Computed values

DFT (PBE) run on tetragonal BVO (BiVO4) in P4/nbm, (100) surface plane, film 5.6 angstroms in thickness finished: E_vac − E_VBM = 7.62 eV
DFT (PBEsol) run on orthorhombic AlScPAs in Pmn21, (100) surface plane, film 6.1 angstroms in thickness finished: E_vac − E_VBM = 4.76 eV
DFT (r2SCAN) run on orthorhombic GeZrO4 in Cmmm, (010) surface plane, film 10.0 angstroms in thickness finished: E_vac − E_VBM = 7.18 eV
PBE0@PBE run on In2GaSb3Te9, sheet (remark: doubtful) finished: E_vac − E_VBM = 5.51 eV
hybrid DFT (HSE06) run on rhombohedral B2NP in R3m, (11-20) surface plane, film 8.7 angstroms in thickness finished: E_vac − E_VBM = 5.32 eV
DFT (PBE) run on GaInS2, neutral Ga-on-In antisite in a sheet, calculated in a cell of 36 atoms (remark: doubtful) finished: E_vac − E_VBM = 6.19 eV
hybrid DFT (HSE06) run on monoclinic dicopper tin trisulfide, (010) surface plane, film 11.4 angstroms in thickness finished: E_vac − E_VBM = 5.62 eV [measured: Cu2SnS3 (Cc): ionisation energy = 5.18 eV (powder, photoemission yield spectroscopy)]
rev-vdW-DF2 run on 3R-tungsten disulfide in R3m, 2D form, 3 layers thick (remark: doubtful) finished: E_vac − E_VBM = 5.26 eV [measured: WS2 (R3m): ionisation energy = 5.74 eV (film, 1 layer)]